Simulation summary

With HSE06, we obtain for ordered GaP0.2As0.8 in I-4m2 ((001) biaxial strain, ε∥ = +1.6%, ε⊥ = 0) a theoretical smallest direct gap of 1.220 eV, an energy relative to the unstrained cell of 5.989 meV/atom and a mean in-plane stress, positive in tension of 2.583 GPa. Experimentally, GaP0.2As0.8 (alloy, F-43m) has a band gap of 1.67 eV (polycrystal, 1e+17 carriers per cm³, 300 K, direct, electroreflectance).

With DD-r²SCANH, we obtain for BaGeAs2O8 in C2/m (-0.5% biaxial strain in the (001) plane) a theoretical smallest direct gap of 7.198 eV.

With M08-HX, we obtain for GaAlSb2 in P3m1 (+2% uniaxial strain along [0001], other dimensions held) a theoretical smallest direct gap of 3.191 eV.

Calculations on RbLi2YCl6 in R-3 with revM06 yield a theoretical smallest direct gap of 8.275 eV.

With HSE06, we obtain for In6PSb5 in C222 (under 1.5 GPa pressure) a theoretical smallest direct gap of 0.520 eV.

With B3LYP, we obtain for Al2NP in Pmc2_1 ([010] axis strained uniaxially by -4.5%) a theoretical smallest direct gap of 2.419 eV.

With PBEsol+SOC, we obtain for FrAgCu2Se2 in C2/m (biaxially strained by -1% in the (010) plane) a theoretical smallest direct gap of 1.581 eV.

Calculations on ZnGa2SiAs4 in I-42m (biaxially strained by -2% in the (100) plane) with HSE06 yield a theoretical smallest direct gap of 1.716 eV, an energy relative to the unstrained cell of 7.300 meV/atom and a mean in-plane stress, positive in tension of -2.687 GPa.

Calculations on HgAg2SiS4 in I-42m with PBEsol yield a theoretical smallest direct gap of 0.561 eV.

With r²SCAN-L, we obtain for SrPbSe2 in P4/mmm a theoretical smallest direct gap of 1.186 eV.

Calculations on K3MgCdBiO6 in C2 with PBEsol yield a theoretical smallest direct gap of 1.475 eV.

Calculations on YNbO4 in P2/c (at 7.5 GPa) with TASK yield a theoretical smallest direct gap of 4.682 eV. In the lab, YNbO4 (monoclinic fergusonite, C2/c) at ambient pressure shows a band gap of 4.55 eV (powder, UV-vis diffuse reflectance).